First-principles data

Task: estimate the PBE result for orthorhombic Ti₂MoHf₂N₅ (Imm2, orthorhombic).
Answer: ΔH_f -1.4 eV atom⁻¹

Task: estimate the r2SCAN+D3(BJ) result for monoclinic InCu₂ScO₄ (C2/m, monoclinic) (-0.75% biaxial strain in the (001) plane).
Answer: calculated minimum direct band gap 1.656 eV

Task: estimate the r2SCAN result for monoclinic Ge₃Si₃N₈ (Cc, monoclinic) (at 20 GPa).
Answer: longest Si–neighbour distance in the first coordination sphere 1.720 Å and volumetric change -8.024 %

Q: What does HSE06 give for orthorhombic HfGe₃O₈ (Immm, orthorhombic)?
A: The calculated bandgap is 3.1 eV.

Task: estimate the PBEsol result for DyTaO4 (P2/c) (-2% uniaxial strain along [010]) (remark: not the ground state).
Answer: unit cell dimension a 5.148 Å, cell parameter along the b axis 5.326 Å, cell parameter along the c axis 5.328 Å, D_calc 9.338 g/cm^3, ⟨d_NN⟩ 1.982 Å and shortest center-to-vertex distance in the Ta coordination polyhedron 1.877 Å
In experiments on DyTaO4 (P2/c), a = 5.14 Å (on the paper's own axes).

Task: estimate the PBEsol result for rhombohedral Sn₃TeSe₃S₂ (R3, rhombohedral).
Answer: ΔH_f -0.3 eV atom⁻¹

Task: estimate the PBE result for monoclinic MnPb₄S₂Te₃ (C2/m, monoclinic).
Answer: maximum atom-resolved spin moment 4.660 Bohr magnetons

Q: What does PET-OMat-S (machine-learned potential) give for InGa3As4 (P3m1)?
A: The Voigt–Reuss–Hill shear modulus is 32.26 GPa, the E_VRH is 81.15 GPa, the second-order elastic constant C11 is 101.1 GPa, the second-order elastic constant C12 is 39.30 GPa, the second-order elastic constant C13 is 25.10 GPa and the second-order elastic constant C33 is 121.1 GPa.

Q: What does PBE give for cubic Fe₂W₄B (Fd3̄m, cubic)?
A: The ΔH_f is 0.0 eV atom⁻¹.

Task: estimate the HSE06@PBE result for BaCaZr2O6 (Pmm2) (on the lattice of BaSrZr2O6).
Answer: calculated bandgap 5.1 eV

Q: What does MACE-MPA-0 (machine-learned potential) give for Pb2RuNbO6 (P4/mmm) (+1% biaxial strain in the (001) plane)?
A: The mean atomic volume is 14 A^3/atom.

Task: estimate the LAK result for Sn5Ge3 (P-43m) (+2.4% biaxial strain in the (001) plane).
Answer: calculated bandgap 0.0 eV

Q: What does SevenNet-0 (machine-learned potential) give for tetragonal Zn₆CdMgS₈ (P4̄2m, tetragonal)?
A: The Voigt–Reuss–Hill shear modulus is 26.91 GPa, the E_VRH is 71.11 GPa, the second-order elastic constant C11 is 88.99 GPa, the second-order elastic constant C12 is 54.97 GPa, the second-order elastic constant C13 is 54.87 GPa and the second-order elastic constant C33 is 88.40 GPa.

Q: What does PBE give for diamond-cubic Ge (Fd-3m) (remark: without LO-TO splitting)?
A: The highest-frequency Γ mode without LO–TO splitting is 275 1/cm.
When Ge (Fd-3m) is measured, the highest zone-centre phonon is 300.7 cm⁻¹ (diamond, single crystal, 298 K, Raman scattering).

Q: What does PBEsol give for cubic Fe₅Ti₃ (Im3̄m, cubic) (-1% biaxial strain in the (001) plane)?
A: The density of electronic states g(E) within roughly 0.2 eV on either side of the Fermi level is 0.659 states/eV per atom, the DOS spin polarization near E_F is 41.29 %, the maximum atom-resolved spin moment is 2.370 Bohr magnetons and the half-trace of the in-plane stress tensor (compression negative) is -3.922 GPa.

Q: What does r2SCAN give for hexagonal SiGe (P6₃/mmc, hexagonal) (remark: doubtful: it includes the strain energy of another functional's geometry)?
A: The energy relative to the P3m1 phase is 454.4 meV/atom.

Q: What does PBE give for a 2D slab of cadmium fluoride (+3.2% uniaxial strain along a shortest lattice vector) (remark: doubtful)?
A: The hole eff. mass (directional harmonic avg.) is 2.145 m_e.

Q: What does PBE give for tetragonal AlCu₁₆V₆Lu₆ (I4/mmm, tetragonal)?
A: The ΔH_f is 0.0 eV atom⁻¹.

Task: estimate the r2SCAN result for cubic nickel (Fm3̄m, cubic).
Answer: bulk modulus B 218 GPa
Experimentally, Ni (Fm-3m) has a bulk modulus of 186 GPa (isothermal).

Task: estimate the GW (G0W0@PBE) result for cubic germanium telluride (Fm3̄m, cubic).
Answer: calculated bandgap 0.5 eV
Measurements on GeTe (R3m) find an optical gap of 0.5 eV.

Q: What does PBEsol give for alpha-LiAlO2 (R-3m)?
A: The min. optical phonon freq. at Γ (imag. as negative) is 256.2 1/cm, the ε_∞ (isotropic average) is 3.113, the static refractive index n(0) averaged over directions is 1.764 and the refractive index difference n_e − n_o is -0.053.
Measurements on LiAlO2 (phase not stated) find a refractive index of 1.6038 (at 589 nm, least principal value).

Q: What does rev-vdW-DF2 give for monoclinic Re₂MoTa (P2/m, monoclinic) (remark: doubtful: it includes the strain energy of another functional's geometry)?
A: The ΔH_f is -0.1 eV atom⁻¹.

Task: estimate the PBE0@PBE result for a 2D slab of BO₂N (-0.5% uniaxial strain in its plane, at right angles to a shortest lattice vector) (remark: doubtful).
Answer: E_vac − E_CBM 5.9 eV

Q: What does LAK give for fcc aluminum?
A: The mean atomic volume is 16 A^3/atom.
Experimentally, it has a volume of 16.41 Å³/atom (diffraction).

Q: What does PBE give for trigonal GaAl₂Y₃O₉ (P3̄m1, trigonal)?
A: The hole eff. mass (directional harmonic avg.) is 0.762 m_e.

Q: What does PBE give for hexagonal Ga₂La (P6/mmm, hexagonal)?
A: The mean atomic volume is 24 A^3/atom.
In experiments on it, the volume is 23.71 Å³/atom (diffraction).

Q: What does PBEsol give for tetragonal Nb₂Zr₂HfN₅ (I4mm, tetragonal) (at 10 GPa)?
A: The unit cell dimension a is 3.126 Å, the cell parameter along the c axis is 22.16 Å, the D_calc is 9.456 g/cm^3, the ⟨d_NN⟩ is 2.194 Å, the shortest center-to-vertex distance in the Nb coordination polyhedron is 2.211 Å and the longest Nb–neighbour distance in the first coordination sphere is 2.240 Å.

Task: estimate the PBE result for monoclinic CdSn₂ZnO₄ (Cm, monoclinic) (on the lattice of ZnSn2GeO4) (remark: doubtful).
Answer: hole eff. mass (directional harmonic avg.) 0.571 m_e

Task: estimate the MACE-MPA-0 (machine-learned potential) result for trigonal Hg₃STe₂ (P3̄m1, trigonal).
Answer: mean atomic volume 27 A^3/atom

Q: What does LAK give for orthorhombic VTi₂NbSi₄ (Pmm2, orthorhombic) (remark: doubtful: the k-mesh, or the interpolation on it, may be too coarse)?
A: The density of electronic states g(E) within roughly 0.2 eV on either side of the Fermi level is 0.503 states/eV per atom.

Task: estimate the PET-OMat-S (machine-learned potential) result for tetragonal NiFeN (P4/mmm, tetragonal).
Answer: mean atomic volume 10 A^3/atom

Q: What does SCAN give for a 2D slab of Bi₂Te₂Se (+0.8% biaxial strain in its plane)?
A: The E_vac − E_CBM is 4.6 eV.